Compound	Symmetry	Method	Average volume per atom [Å3/atom]	measured
Zr3Nb2Si3	P63/mcm	r²SCAN	17.9	-
orthorhombic perovskite CaCrO₃	-	r²SCAN	10.4	-
Fe₂IrGa	F4̄3m	r²SCAN	13.0	-
Sn₂Te₅	C2/m	r²SCAN	33.2	-
Ti₈O₁₃	P1̄	r²SCAN	10.9	-
Ag₂GeS₃	Cmc2₁	r2SCAN+rVV10	21.9	volume 22.06 Å³/atom (diffraction)
ordered Mg₀.₅Hg₀.₅O	R3̄m	r2SCANh	13.2	-
Ca6N3I2Cl	P-3m1	r²SCAN	21.5	-
CdSc2S4	Fd-3m	HSE06	22.3	-
Bi₂ScS₄Br	C2/m	r2SCAN+rVV10	23.9	-
Mg₆Ag₅Tl	Cmmm	r²SCAN	18.8	-
Y₂CoSn₆	Cmmm	r²SCAN	24.1	-